r²SCAN run on LaTa2Ir2 [No. 139], Ni(Ir) defect, with 25% nickel finished: unit-cell parameter a = 4.443 Å, lattice constant c = 10.56 Å, average distance from the dopant site to its 5 nearest neighbors = 2.570 Å, relative change in volume per atom = -2.022 %
HSE06 run on RhInBi [No. 216], Ir(Rh) defect, 1 in every 8 substituted finished: substitutional energy = 0.71 eV
PET-OMat-S (machine-learned potential) run on ThCd2 [P6/mmm], (11-20) surface, 10.0 Å film finished: E_surf = 0.86 J m⁻²
PBEsol run on Y5Zn [P4/mmm], (110) surface, 10.0 Å film finished: E_surf = 1.07 J m⁻²
r²SCAN run on La2RhSn4(110) surface [No. 38], 4.8 Å slab finished: work function = 3.42 eV
HSE06@PBE run on LaCO(010) surface [No. 12], 4.0 Å slab finished: IP = 5.84 eV
vdW-DF-C09 run on LaPdAlGaGe [No. 5] (remark: doubtful: it includes the strain energy of another functional's geometry) finished: energy of mixing ΔE_mix (reference states: LaPdGa2Ge and LaPdAl2Ge, both in space group Imm2) = 15.08 meV per atom
MACE-MPA-0 (machine-learned potential) run on BiSb3TeS5 [No. 6] finished: energy of mixing ΔE_mix (reference states: BiSb3S6 and BiSb3Te6, both in space group P21/m) = 18.99 meV per atom
LDA+U run on PuCl3 [No. 176] finished: cell volume per atom = 23.4 Å³/atom [experiment: volume 24.99 Å³/atom (diffraction)]
BLYP run on Pd2In [C2/m] (remark: doubtful: it includes the strain energy of another functional's geometry) finished: formation enthalpy = -0.34 eV per atom [experiment: Pd2In (Pnma): formation enthalpy -181.2 kJ/mol, or -0.6261 eV/atom (powder, 320 K, liquid-tin solution calorimetry)]
r²SCAN run on BaRh6Si4 [No. 187] finished: unit-cell parameter a = 7.097 Å, lattice constant c = 3.807 Å
LDA run on PbZrF6, film, in (110) orientation,, ~9 Å thick, outermost F replaced by Cl finished: IP = 7.65 eV